DFT results

Cu2MgSiS4 (space group Pmn21) by HISS → band gap calculated with HISS 3.68 eV, calculated Eg^dir − Eg (HISS) 0.00 eV; vs experimental value: band gap 3.2 eV (powder, UV/Vis/NIR diffuse reflectance)
Li2SiSe3 (space group Cc) by AMSET without the carriers' screening of phonons (r2SCAN's bands fitted to HSE06's, with spin-orbit coupling) → electron mobility at 600 K (AMSET) 3 cm² V⁻¹ s⁻¹, peak n-type thermoelectric power factor S²σ at 600 K from AMSET 5.9 μW/(cm K²), S (AMSET, ne = 10¹⁹ cm⁻³, T = 600 K) -516 μV/K, peak n-type ZT at 600 K with an assumed lattice thermal conductivity 0.30, μe (AMSET, 600 K, second-best axis) 2 cm² V⁻¹ s⁻¹, polar optical phonon scattering rate of electrons in the pure crystal at 600 K 270.1 per ps
NiAs2O6 (space group P-31m) by r2SCAN+U → cell volume per atom 9.8 A^3/atom
La3ScO (space group Pm-3m) by r2SCAN+rVV10 → volumetric mass density 5.97 g/cm^3, decomposition energy (negative if stable) 55 meV/atom, E_coh per atom 5.20 eV atom⁻¹, DOS at EF 0.81 per eV per atom